compound; symmetry; system; theory; remark; result; observed
SnZn4SiO8; P2/m, monoclinic; -; rigid-ion Morse (force field); -; compression modulus 157 GPa; -
Mo2S3Se; -; two-dimensional (2D) nanosheet, biaxial strain ε∥ = -0.5%; DFT-PBEsol; doubtful; ionisation energy 5.54 eV; -
palladium; Fm-3m, cubic; -; PET-OMat-S (machine-learned potential); -; V/N 15.3 Å³ per atom; volume = 14.71 Å³/atom (diffraction)
Au2Pb; Fd-3m; +1.2% biaxial strain in the (110) plane; DFT-r2SCAN; -; V/N 21.9 Å³ per atom; unstrained Au2Pb (Fd-3m): volume = 20.75 Å³/atom (diffraction)
PbPS3; -; two-dimensional (2D) nanosheet; DFT-PBEsol; -; calculated lowest direct bandgap 2.268 eV; -
T2-Ta5B2Si; I4/mcm, tetragonal; -; MS2; -; DOS within ~0.4 eV of EF 0.342 states/eV per atom; -
Pb2GeSiO8; P3, trigonal; -; DFT-PBEsol; doubtful; mh* (harmonic average over directions) 4.180 mₑ; -
CrNbHfN3; P3m1, trigonal; uniaxially strained by +2% along [0001]; WC; -; net magnetization 0.38 Bohr magnetons per atom; -